compound	space group	case	functional	remark	result	experiment
Zr4BN3	Pm-3m	-	optB88-vdW	-	D(E) averaged from about 0.2 eV below to about 0.2 eV above EF 0.323 states/eV per atom	-
BaNbNiAs2	I-4m2	-	r²SCAN	-	phonon contribution to the basal-plane electrical resistivity at 300 K 107.5 μΩ·cm; c-axis resistivity due to electron-phonon scattering at 300 K 197.0 μΩ·cm; electron-phonon coupling constant λ 0.591; electron MFP at 300 K 1.869 nm	-
GeSi5	P3m1	-	PET-OMAD-S (machine-learned potential)	without LO-TO splitting	highest-frequency Γ mode without LO–TO splitting 494 1/cm	-
Ta6CN2	P312	-	HSE12	-	lowest q = 0 optical phonon frequency ν_opt (minus sign if imaginary) 129.4 1/cm	-
Sc2PN	R-3m	-	SCAN	-	calculated bandgap 0.00 eV	-
Hf2ZrTa3Mn6	Cmmm	-	optB88-vdW	doubtful: it includes the strain energy of another functional's geometry	formation enthalpy -0.25 eV per atom	-
Y2ZrTaAs2	Immm	-	PBEsol	-	mean atomic volume 20.6 Å³ per atom	-
BeZnSe2	P3m1	-1.5% uniaxial strain along [0001]	HSE06	-	calculated smallest valence-to-conduction band gap at the same k-point 3.505 eV	-
PbHgZn2S4	R3m	-	HSE06	-	calculated bandgap 1.47 eV	-
Rb2SrCd2S4	C2/m	+2% biaxial strain in the (001) plane, other dimensions held	r²SCAN	-	strain energy per atom 5.011 meV per atom; average in-plane stress (σxx + σyy)/2 (tensile > 0) 1.324 GPa	-
BaIn2Se2Te2	Cccm	-	PBEsol	doubtful	average electron effective mass 0.34 m0	-
AuGaTeSe	I212121	-	LDA	doubtful: it includes the strain energy of another functional's geometry	mixing enthalpy with respect to I-42d AuGaTe2 and I-42d AuGaSe2 21.93 meV per atom	-
Cs4BaSr3Bi4	I-42m	-0.8% biaxial strain in the (001) plane	r2SCANh	-	calculated smallest valence-to-conduction band gap at the same k-point 1.510 eV	-
PbSi2CGe2	P3m1	-	r2SCAN+rVV10	-	D(E) averaged from about 0.2 eV below to about 0.2 eV above EF 0.045 states/eV per atom	-
Hf4InGaC2	P-6m2	-	PBEsol	without LO-TO splitting	highest-frequency Γ mode without LO–TO splitting 613 1/cm	-
lithium hafnium chloride	P-31m	on the lattice of Li2HfBr6	r2SCAN+D3(BJ)	-	lowest q = 0 optical phonon frequency ν_opt (minus sign if imaginary) 74.50 1/cm	-
BiAlO3	Cm	-	r²SCAN	-	calculated bandgap 2.57 eV	-
CuSc3As2Te2	P-4m2	-	r²SCAN	-	average electron effective mass 1.70 m0	-
Cs2KRbPt2C4	Cm	-	PBEsol	doubtful	static dielectric constant κ 13.6	-
WFe3Si2	P4/mmm	+0.75% uniaxial strain along [100]	LDA	-	D(E) averaged from about 0.2 eV below to about 0.2 eV above EF 0.526 states/eV per atom	-
GaAl3AsSb3	P3m1	-	MACE-MPA-0 (machine-learned potential)	without LO-TO splitting	highest-frequency Γ mode without LO–TO splitting 317 1/cm	-
Cu2ZnGeS3Te	Cm	+4.5% shear strain between [001] and [010]	HSE06	-	calculated bandgap 1.20 eV	-
KNaS	P63/mmc	-	DD-r2SCANH	-	calculated smallest valence-to-conduction band gap at the same k-point 4.418 eV	-
cubic barium zirconate	-	-	WC	-	mean atomic volume 14.7 Å³ per atom	volume = 14.73 Å³/atom (diffraction)